compound; symmetry; system; method; result; lab value
ZrCoSi; Pnma; -; DFT-r2SCAN; "calculated density 6.68 g/cm^3; energy above the convex hull of competing phases -37 meV atom⁻¹; E_coh per atom 5.84 eV per atom; Fermi-level density of states 0.45 per eV per atom"; -
Fe2Ga; Pnma; -; r2SCAN+DMFT at 600 K with a fixed double counting; "relative change in resistivity for a tenfold reduction in the assumed scattering rate 4 %; S²σ (paramagnetic, DMFT, T = 600 K) 0.1 μW/(cm K²); paramagnetic-state electron thermal conductivity at 600 K from dynamical mean-field theory 10.9 W/(m·K)"; -
Ba3La4O9; R3; -; r2SCAN0; volume per atom 19.6 Å³ per atom; -
Ti3ON; R3c; -; DFT-r2SCAN; "spectral width of the hyperbolic region 0.00 eV; chroma in the L*a*b* color space 1; L* 76; redness (a*) 0.00; CIELAB b* 0.0; smallest principal value of ħω_p 2.99 eV"; -
Ti3Al2; R-3m; (11-20) surface plane; DFT-r2SCAN; work function 4.13 eV; -
K3In4Bi4; Immm; (1 0 1) surface plane; r2SCAN+rVV10; work function 2.71 eV; -
Zr2N2S; P63/mmc; -; strained cells' levels (r2SCAN, without spin-orbit coupling); electron deformation potential 1.6 eV; -
Sr2CaSn2N2; P21/m; -; DFT-r2SCAN; magnetic moment per atom 0.00 μB per atom; -
InAsSe3; Cmc21; -; HSE06+D3; magnetic moment per atom 0.00 μB per atom; -
LuMn6AlGe5; P-6m2; (0001) surface plane; DFT-r2SCAN; work function 4.84 eV; -
NdCdGa; P63mc; -; DFT-r2SCAN; compression modulus 67 GPa; -
AgHg2InS4; Cm; -; DFT-r2SCAN; calculated VBM–CBM gap 0.06 eV; -
LuScN2; R-3m; -; DFT-HSE06; "calculated minimum direct band gap 1.75 eV; calculated density 8.32 g/cm^3; energy above the convex hull of competing phases 29 meV atom⁻¹"; -
hexagonal GaS; -; -; PBEsol, with HSE06's band energies; "product of the hole mobility and the 3/2 power of the relative DOS effective mass 73 cm²/(V s); hole mobility perpendicular to the c axis in a tetragonal, trigonal or hexagonal crystal 21 cm²/(V s)"; -
SrAg2Si2; I4/mmm; -; DFT-r2SCAN; volume per atom 20.2 Å³ per atom; volume 20.11 Å³/atom (diffraction)
WCo7; P-6m2; -; phonons alone in PBEsol, with the spins held in order, at 300 K; "phonon-limited electron mean free path at 300 K 6.9 nm; ρ_ph(300 K) 26.73 μΩ·cm"; -
IrTe6Br3; R-3c; -; strained cells' stresses (r2SCAN+rVV10); longitudinal elastic stiffness given to AMSET 37 GPa; -
K2Ce2Se5; Cmce; -; r2SCAN+rVV10; "calculated density 4.94 g/cm^3; energy above the convex hull of competing phases 55 meV atom⁻¹; E_coh per atom 4.43 eV per atom"; -
naumannite (Ag2Se); -; -; DFT-r2SCAN; "modulus of elasticity in shear 14 GPa; E 39 GPa"; -
B8 BeSe; -; -; DFT-r2SCAN; calculated minimum direct band gap 3.00 eV; BeSe (zincblende, F-43m): smallest direct gap 5.5 eV (direct gap at zone centre)
BiSc(BO3)2; R-3; -; perturbation theory (r2SCAN); clamped-ion permittivity ε_∞ used for AMSET transport calculations 4.1; -
CaLaCu4; Imm2; -; DFT-r2SCAN; magnetic moment per atom 0.00 μB per atom; -
Ti2SiO6; P-31m; -; B3LYP; E_f -2.92 eV per atom; -
Hf8ON2; C2/m; (11-1) surface; DFT-r2SCAN; work function 3.46 eV; -